rutile GeO2 [P42/mnm], -3.6% strain applied along the [001] axis; PET-OMAD-S (machine-learned potential); volume: 9 Å³ per atom [observed: unstrained GeO2 (P42/mnm): volume = 9.22 Å³/atom (diffraction)]
CdBaPF [P4/nmm]; B3LYP; calculated band gap: 2.3 eV
Cu6V5LiO12 [C2]; PBE+U; volume: 11 Å³ per atom
VTaF [Cm], (001) in-plane biaxial strain of +3%; LDA; density of states within about 0.2 eV of the Fermi level: 0.655 states/eV per atom; mean Fermi velocity: 3.269 10⁵ m/s; energy relative to the unstrained cell: 17.53 meV/atom; mean in-plane stress, positive in tension: 7.121 GPa
MnI3O9 [P21]; r²SCAN; net magnetic moment: 0.3 μB per atom
GeSnSe4, sheet, +0.8% biaxial strain in its plane; PBE0@PBE; calculated smallest direct gap: 1.624 eV
ferroelectric NbLiO3, -0.5% strain applied along the [11-20] axis; GGA-PBE; volume: 11 Å³ per atom [observed: unstrained NbLiO3 (R3c): volume = 10.63 Å³/atom (293 K, diffraction)]
NbCrS4 [Cmmm], AFM, alternating (110) planes; GGA-PBEsol; density: 4.412 g/cm³; mean distance to the nearest neighbour: 2.338 Å
Ga2MgGeN4 [Pmm2], (001) in-plane biaxial strain of +2%; GGA-PBEsol; lattice constant a: 3.248 Å; lattice constant b: 6.614 Å; lattice constant c: 4.399 Å; density: 5.139 g/cm³; mean distance to the nearest neighbour: 1.895 Å; shortest distance from N to its first shell of neighbours: 1.842 Å
HfSi3C3Sn [R3m]; vdW-DF-cx; volume: 14 Å³ per atom
Ni4Cr [I4/m]; SevenNet-0 (machine-learned potential); volume: 11 Å³ per atom
TiPBr [P3m1], (0001) in-plane biaxial strain of -1%; GW (G0W0@PBE); calculated band gap: 1.5 eV
Sn2Pb2RbCsO7 [P3], +2% strain applied along the [1-100] axis; PET-MAD-S 1.6 (machine-learned potential); energy relative to the unstrained cell: 1.151 meV/atom; uniaxial stress, positive in tension: 1.079 GPa
FeSbS [P21/c]; optB88-vdW; volume: 17 Å³ per atom [observed: volume = 16.63 Å³/atom (diffraction)]
rhombohedral GaLaO3 [R-3c], starting from the R-3c structure; HSE; calculated smallest direct gap: 5.219 eV [observed: GaLaO3 (orthorhombic perovskite, Pnma): band gap = 4.4 eV]
Ru2NbTi [Pmma]; GGA-PBE; volume: 15 Å³ per atom
AlZnScC2 [P-4m2]; PBE0; calculated smallest direct gap: 2.184 eV
In2CuSbS2 [I-4m2]; PET-MAD-S 1.6 (machine-learned potential) (remark: without LO-TO splitting); highest zone-center phonon frequency: 286 cm⁻¹
GeO [P4/nmm]; HSE; calculated band gap: 1.5 eV
ordered Sn0.5Ge0.25Si0.25 [P3m1]; GFN1-xTB (tight binding); bulk modulus: 65 GPa
Mo2Nb3ZrN6 [P3m1], (0001) in-plane biaxial strain of +2.4%; GGA-PBEsol; density of states within about 0.4 eV of the Fermi level: 0.429 states/eV per atom
NbTaSe3 [P21/m]; GGA-PBE; formation energy: -0.8 eV per atom
wurtzite CdS [P63mc], -2.4% biaxial strain in the (0001) plane, other dimensions held; Stillinger-Weber (force field); energy relative to the unstrained cell: 14.22 meV/atom; mean in-plane stress, positive in tension: -3.996 GPa
Cr2VN3 [P-6m2]; SevenNet-0 (machine-learned potential) (remark: without LO-TO splitting); highest zone-center phonon frequency: 683 cm⁻¹
Ag2SiF6 [Fm-3m]; GGA-PBE; calculated band gap: 2.4 eV
V [Im-3m], at 10 GPa; GGA-PBE; volume: 13 Å³ per atom [observed: V (Im-3m) at ambient pressure: volume = 13.89 Å³/atom (diffraction)]
KScCuO3 [Imm2]; GGA-PBE; formation energy: -1.8 eV per atom
cristobalite-type BPO4 [I-4], -0.5% uniaxial strain along [110]; r²SCAN; lowest optical phonon at the zone centre (negative if imaginary): 239.2 cm⁻¹; mean electronic relative permittivity: 2.534; long-wavelength refractive index (mean over directions): 1.592 [observed: unstrained BPO4 (high-cristobalite type, I-4): refractive index = 1.597 (at 589 nm, mean index); unstrained BPO4 (tetragonal I-4): electronic permittivity = 2.7 (single crystal, in the basal plane, 300 K, FTIR reflectivity)]
PtZrS4, nanosheet, +1.6% uniaxial strain along the shortest lattice vector; GGA-PBE; ionization potential: 6.1 eV
CaH2O2, nanosheet, in-plane strain: +3%, biaxial; GGA-PBE (remark: without LO-TO splitting); highest zone-center phonon frequency: 3779 cm⁻¹
SnO2, sheet; vdW-DF2; electron affinity: 6.8 eV
ordered AlP0.5As0.5 [R3m]; HSEsol; calculated smallest direct gap: 2.928 eV